{"compound": "ordered In0.5Al0.5P0.5Sb0.5", "space_group": "No. 160", "method": "DFT (PBEsol)", "remark": "without LO-TO splitting", "top zone-centre optical mode [cm-1]": 410}
{"compound": "ScInAlN3", "space_group": "P3m1", "system": "-1% biaxial strain in the (0001) plane", "method": "DFT (PBEsol)", "remark": "without LO-TO splitting", "top zone-centre optical mode [cm-1]": 675}
{"compound": "3C-SiC", "space_group": "F-43m", "system": "+1% biaxial strain in the (111) plane", "method": "DFT (PBEsol)", "remark": "without LO-TO splitting", "top zone-centre optical mode [cm-1]": 780, "observed": "unstrained SiC (3C (zinc blende), F-43m): highest zone-centre phonon = 797.5 cm⁻¹ (292 K, FTIR reflectance)"}
{"compound": "tetragonal PbTiO3", "space_group": "No. 99", "system": "-0.75% biaxial strain in the (100) plane", "method": "WC", "remark": "without LO-TO splitting", "top zone-centre optical mode [cm-1]": 582, "observed": "unstrained PbTiO3 (tetragonal perovskite, P4mm): highest zone-centre phonon = 626.8 cm⁻¹ (ceramic, 300 K, unpolarised Raman)"}
{"compound": "C2 Si1 Ti1", "space_group": "No. 156", "method": "PET-MAD-S 1.6 (machine-learned potential)", "remark": "without LO-TO splitting", "top zone-centre optical mode [cm-1]": 785}
{"compound": "ordered CdS0.6Se0.4", "space_group": "No. 160", "method": "PET-OMAD-S+D3(BJ) (machine-learned potential)", "remark": "without LO-TO splitting", "top zone-centre optical mode [cm-1]": 301}
{"compound": "Mo1 N1 Ta1", "space_group": "No. 119", "method": "PET-OMAD-S (machine-learned potential)", "remark": "without LO-TO splitting", "top zone-centre optical mode [cm-1]": 635}
{"compound": "Cd1 Li2 Sb2 Sr1", "space_group": "No. 26", "method": "DFT (PBEsol)", "remark": "without LO-TO splitting", "top zone-centre optical mode [cm-1]": 340}
{"compound": "Ba1 O4 Rh1 Sr1", "space_group": "No. 107", "method": "MACE-MPA-0 (machine-learned potential)", "remark": "without LO-TO splitting", "top zone-centre optical mode [cm-1]": 482}
{"compound": "C4 Hf1 Si3", "space_group": "No. 156", "method": "MACE-MPA-0 (machine-learned potential)", "remark": "without LO-TO splitting", "top zone-centre optical mode [cm-1]": 778}
{"compound": "PbSnP2", "space_group": "R3m", "system": "+1.5% biaxial strain in the (0001) plane", "method": "PET-MAD-S 1.6+D3(BJ) (machine-learned potential)", "remark": "without LO-TO splitting", "top zone-centre optical mode [cm-1]": 369}
{"compound": "Al1 Cu2 O4 Sc1", "space_group": "No. 12", "method": "MACE-MPA-0+D3(BJ) (machine-learned potential)", "remark": "without LO-TO splitting", "top zone-centre optical mode [cm-1]": 720}
{"compound": "NbRuIrCo", "space_group": "Pmmm", "method": "DFT (PBEsol)", "remark": "without LO-TO splitting", "top zone-centre optical mode [cm-1]": 214}
{"compound": "Co8 Ni1 Ta1 Ti2", "space_group": "No. 25", "method": "MACE-MPA-0 (machine-learned potential)", "remark": "without LO-TO splitting", "top zone-centre optical mode [cm-1]": 280}
{"compound": "TaCu", "space_group": "P4/nmm", "method": "PET-MAD-S 1.6 (machine-learned potential)", "remark": "without LO-TO splitting", "top zone-centre optical mode [cm-1]": 207}
{"compound": "cubic ZrO2", "space_group": "No. 225", "system": "at 8 GPa", "method": "DFT (PBEsol)", "remark": "without LO-TO splitting", "top zone-centre optical mode [cm-1]": 596, "observed": "ZrO2 (monoclinic, P21/c) at ambient pressure: highest zone-centre phonon = 757 cm⁻¹ (highest Raman-active mode, Raman spectroscopy)"}
{"compound": "Cu1 O1 S1 Y1", "space_group": "No. 25", "system": "+2.4% biaxial strain in the (001) plane", "method": "DFT (PBE)", "remark": "without LO-TO splitting", "top zone-centre optical mode [cm-1]": 397}
{"compound": "ordered Mg0.5Zn0.5Se", "space_group": "No. 186", "method": "PET-MAD-S 1.6 (machine-learned potential)", "remark": "without LO-TO splitting", "top zone-centre optical mode [cm-1]": 335}
{"compound": "In2Ga2PAs3", "space_group": "Pm", "method": "PET-OMat-S (machine-learned potential)", "remark": "without LO-TO splitting", "top zone-centre optical mode [cm-1]": 301}
{"compound": "ZrGeO4", "space_group": "P4/mmm", "method": "MACE-MPA-0 (machine-learned potential)", "remark": "without LO-TO splitting", "top zone-centre optical mode [cm-1]": 626, "observed": "ZrGeO4 (I41/a): highest zone-centre phonon = 802 cm⁻¹ (powder, Raman spectroscopy)"}
{"compound": "ordered Cd0.5Zn0.5S0.5Se0.5", "space_group": "No. 160", "method": "Stillinger-Weber (force field)", "remark": "without LO-TO splitting", "top zone-centre optical mode [cm-1]": 425}
{"compound": "Br1 Cl1 Co1", "system": "two-dimensional (2D) nanosheet, +1.5% biaxial strain in its plane", "method": "r2SCAN meta-GGA", "remark": "without LO-TO splitting", "top zone-centre optical mode [cm-1]": 239}
{"compound": "Hf1 O4 W1", "space_group": "No. 65", "method": "PET-OMat-S (machine-learned potential)", "remark": "doubtful: it relaxed to a cell whose proportions differ from the given one's by over 8%; without LO-TO splitting", "top zone-centre optical mode [cm-1]": 737}
{"compound": "L12 NbRu3", "space_group": "No. 221", "system": "at 10 GPa", "method": "DFT (PBEsol)", "remark": "without LO-TO splitting", "top zone-centre optical mode [cm-1]": 230}